Calculated properties

PbAu4SiP4 in Amm2 was studied in DFT (LDA), where its ΔH_f equals -0.03 eV atom⁻¹.
Within DFT-PBEsol, Cd2Zn2LaNaP4 in Pm is found to have a ΔH_f of -0.51 eV atom⁻¹.
Nb2Hf4CN5 in P-3m1 was studied in DFT-PBE, where its ΔH_f equals -1.44 eV atom⁻¹.
Within SCAN, FeNaAs in P4/nmm (remark: doubtful: it includes the strain energy of another functional's geometry) is found to have a ΔH_f of -0.20 eV atom⁻¹.
ordered Ba0.5Sr0.5 in Cmmm was studied in revPBE+D3(BJ) (remark: doubtful: it includes the strain energy of another functional's geometry), where its ΔH_f equals 0.00 eV atom⁻¹.
Hf8C5 in R-3m was studied in DFT-PBEsol, where its ΔH_f equals -0.84 eV atom⁻¹.
Within DFT-PBE, half-Heusler ZnLiN is found to have a ΔH_f of -0.28 eV atom⁻¹. When it is measured, the formation enthalpy is -137 kJ/mol (powder, high-temperature oxide melt drop solution calorimetry).
Within MACE-MPA-0 (machine-learned potential), NbTaLi2N4 in C2/m is found to have a ΔH_f of -1.00 eV atom⁻¹.
ordered Si0.5Ge0.5 in R-3m was studied in DFT (LDA) (remark: doubtful: it includes the strain energy of another functional's geometry), where its ΔH_f equals 0.02 eV atom⁻¹.
A sheet of Al3In3Se4S2 was studied in PET-OMAD-S (machine-learned potential), where its ΔH_f equals -0.61 eV atom⁻¹.
InAu4Y in F-43m was studied in PET-OMat-S (machine-learned potential), where its ΔH_f equals -0.47 eV atom⁻¹.
Within rev-vdW-DF2, a two-dimensional crystal of Pt2SnSe6 in C2/m (1L nanosheet) (remark: doubtful: it includes the strain energy of another functional's geometry) is found to have a ΔH_f of -0.26 eV atom⁻¹.
Within DFT-PBEsol, Cu3Ni2 in C2/m is found to have a ΔH_f of 0.02 eV atom⁻¹.
A two-dimensional crystal of MoSSe in P3m1 (1L nanosheet) was studied in SCAN (remark: doubtful: it includes the strain energy of another functional's geometry), where its ΔH_f equals -0.80 eV atom⁻¹.
GaYO3 in R3c was studied in DFT-PBE, where its ΔH_f equals -2.62 eV atom⁻¹.
Within DFT-PBE, D1a Ni4Mo is found to have a ΔH_f of -0.09 eV atom⁻¹.
Within LAK, NiPd2PtSi4 in Pm (remark: doubtful: it includes the strain energy of another functional's geometry) is found to have a ΔH_f of -0.36 eV atom⁻¹.
Within DFT-r2SCAN, Al2Ti in Cmmm (remark: doubtful: it includes the strain energy of another functional's geometry) is found to have a ΔH_f of -0.47 eV atom⁻¹.
beta-Si3N4 was studied in DFT-r2SCAN (remark: doubtful: it includes the strain energy of another functional's geometry), where its ΔH_f equals -1.33 eV atom⁻¹. In the lab, it shows a formation enthalpy of -828 kJ/mol (powder, 298.15 K, fluorine combustion calorimetry).
Within DFT-PBEsol, InYSi2O7 in C2 is found to have a ΔH_f of -2.84 eV atom⁻¹.
Within PBE+D3(BJ), MgSiO3 in R3c (remark: doubtful: it includes the strain energy of another functional's geometry) is found to have a ΔH_f of -2.67 eV atom⁻¹. Experimentally, MgSiO3 (enstatite, Pbca) has a formation enthalpy of -1548.9 kJ/mol (298 K).
Zn3Cd2S3Se2 in R3m was studied in DFT-PBE (remark: doubtful: it includes the strain energy of another functional's geometry), where its ΔH_f equals -0.69 eV atom⁻¹.
Within DFT-PBEsol, Al4GaScIn2O12 in P1 is found to have a ΔH_f of -2.61 eV atom⁻¹.
Zn5CdO6 in R3 was studied in DFT-PBEsol, where its ΔH_f equals -1.40 eV atom⁻¹.
Within DFT-PBEsol, SnCdO3 in C2/m is found to have a ΔH_f of -1.42 eV atom⁻¹.
Within DFT-PBEsol, ordered Mg0.75Zn0.25O in P4/mmm is found to have a ΔH_f of -2.42 eV atom⁻¹.
Ta3Nb3Fe7 in R3m was studied in DFT-PBEsol, where its ΔH_f equals -0.21 eV atom⁻¹.
A sheet of In3GaSe4 in Pm (1 layer) was studied in DFT (LDA) (remark: doubtful: it includes the strain energy of another functional's geometry), where its ΔH_f equals -0.44 eV atom⁻¹.
SnCoTh in P-62m was studied in DFT-PBEsol, where its ΔH_f equals -0.57 eV atom⁻¹.
Within r²SCAN+SOC, TaNbC2 in C2/m (remark: doubtful: it includes the strain energy of another functional's geometry) is found to have a ΔH_f of -0.72 eV atom⁻¹.
SnHfS2Se2 in Pm was studied in DFT-r2SCAN (remark: doubtful: it includes the strain energy of another functional's geometry), where its ΔH_f equals -1.01 eV atom⁻¹.
CaLiHSiO4 in P21 was studied in MACE-MPA-0+D3(BJ) (machine-learned potential), where its ΔH_f equals -2.70 eV atom⁻¹.